First-principles data

Q: What does DFT (r2SCAN) give for cubic Al4ZnCdO8 in F-43m?
A: The volume is 10.0 Å³ per atom.

Q: What does MACE-MPA-0 (machine-learned potential) give for rhombohedral cadmium metastannate in R3c?
A: The volume is 12.8 Å³ per atom.

Task: estimate the r²SCAN+D3(BJ)-ATM result for orthorhombic V3B4 in Immm.
Answer: volume 8.4 Å³ per atom
In experiments on it, the volume is 8.62 Å³/atom (295 K, diffraction).

Task: estimate the MACE-MPA-0 (machine-learned potential) result for CsNa2H3 in Immm.
Answer: volume 19.5 Å³ per atom

Task: estimate the DFT (LDA) result for CsWBr6 in R-3m.
Answer: volume 28.9 Å³ per atom

Q: What does hybrid DFT (HSE06) give for tetragonal BiCaO2I in I4mm?
A: The volume is 21.6 Å³ per atom.

Q: What does r²SCAN+rVV10 give for tetragonal AlInNi2Pt2Ti2 in P-4m2 (+1% strain applied along the [001] axis)?
A: The volume is 14.5 Å³ per atom.

Q: What does PET-OMat-S (machine-learned potential) give for tetragonal FeLaGe in I41md (remark: not the ground state)?
A: The volume is 22.0 Å³ per atom.

Task: estimate the DFT (r2SCAN) result for tetragonal RuNb2Ti2 in I4/mmm.
Answer: volume 16.2 Å³ per atom

Q: What does HSE12+SOC give for monoclinic PtPdBa2H8 in C2/m?
A: The volume is 14.3 Å³ per atom.

Q: What does PET-OMAD-S (machine-learned potential) give for cubic VTl3Se4 in I-43m (+3% isotropic strain within the (111) plane)?
A: The volume is 28.5 Å³ per atom.

Task: estimate the optPBE-vdW result for orthorhombic MoTa7 in Cmmm (-2.4% isotropic strain within the (010) plane).
Answer: volume 17.7 Å³ per atom

Task: estimate the DFT-PBEsol result for cubic ordered Sc0.75Al0.25N in Pm-3m (-2.25% strain applied along the [001] axis).
Answer: volume 10.4 Å³ per atom

Task: estimate the PET-OMat-S (machine-learned potential) result for trigonal YLi3As2 in P-3m1.
Answer: volume 17.6 Å³ per atom

Task: estimate the PET-OMat-S (machine-learned potential) result for tetragonal ordered Sn0.5Ge0.5Te2 in P-42c.
Answer: volume 37.5 Å³ per atom

Q: What does SCAN give for tetragonal Na2K2SeTe in P4mm?
A: The volume is 31.4 Å³ per atom.